Computed values

Within GGA-PBEsol, AlB4N5 (#44) (+1% biaxial strain in the (001) plane) (remark: without LO-TO splitting) is found to have an ω_max(Γ) of 1130 cm-1.
CsPbBr3 (#167) was studied in r2SCAN meta-GGA (remark: without LO-TO splitting), where its ω_max(Γ) equals 159 cm-1.
Within MACE-MPA-0+D3(BJ) (machine-learned potential), P2SSe2 (#166) (remark: without LO-TO splitting) is found to have an ω_max(Γ) of 353 cm-1.
Sn7Se2Te5 (#12) (+3% shear strain between [100] and [010]) was studied in r2SCAN meta-GGA (remark: doubtful: differences from other cells or methods may come from unequal k-meshes, smearings or other settings; without LO-TO splitting), where its ω_max(Γ) equals 130 cm-1.
Ba3Au2Cd2As4 (P-3m1) (on the lattice of Ba3Au2Zn2As4) was studied in r2SCAN meta-GGA (remark: without LO-TO splitting), where its ω_max(Γ) equals 180 cm-1.
Within GGA-PBEsol, MgIrNi2C (#123) (remark: doubtful: two programs disagree under PBEsol; without LO-TO splitting) is found to have an ω_max(Γ) of 665 cm-1.
CaMgZn2Al (#119) (+0.75% biaxial strain in the (001) plane) was studied in HSE06 hybrid DFT (remark: without LO-TO splitting), where its ω_max(Γ) equals 260 cm-1.
Within PET-OMat-S+D3(BJ) (machine-learned potential), HfZrNiS4 (Cm) (-1% biaxial strain in the (001) plane) (remark: without LO-TO splitting) is found to have an ω_max(Γ) of 402 cm-1.
Pb2Sn2SSe3 (Pmm2) was studied in GGA-PBEsol (remark: without LO-TO splitting), where its ω_max(Γ) equals 179 cm-1.
Within optB88-vdW, LaIr (#166) (remark: without LO-TO splitting) is found to have an ω_max(Γ) of 206 cm-1.
ordered Rb0.5K0.5CuSe (#164) was studied in optPBE-vdW (remark: without LO-TO splitting), where its ω_max(Γ) equals 167 cm-1.
Within GGA-PBEsol, ordered MgS0.25Se0.25Te0.5 (#156) (remark: without LO-TO splitting) is found to have an ω_max(Γ) of 359 cm-1.
KNa2Sb (Fm-3m) (-0.8% biaxial strain in the (001) plane) was studied in GGA-PBEsol (remark: without LO-TO splitting), where its ω_max(Γ) equals 149 cm-1.
Experimentally, unstrained CN (Pbca) has a highest zone-centre phonon of 2340 cm⁻¹ (20 K, Raman spectroscopy). Within GGA-PBEsol, CN (#58) (+0.5% uniaxial strain along [010]) (remark: without LO-TO splitting) is found to have an ω_max(Γ) of 1329 cm-1.
ordered Hg0.25Zn0.75Te (#215) was studied in DFT-LDA (remark: without LO-TO splitting), where its ω_max(Γ) equals 186 cm-1.
BaZn2Si2 (P-3m1) was studied in PET-OMat-S (machine-learned potential) (remark: without LO-TO splitting), where its ω_max(Γ) equals 275 cm-1.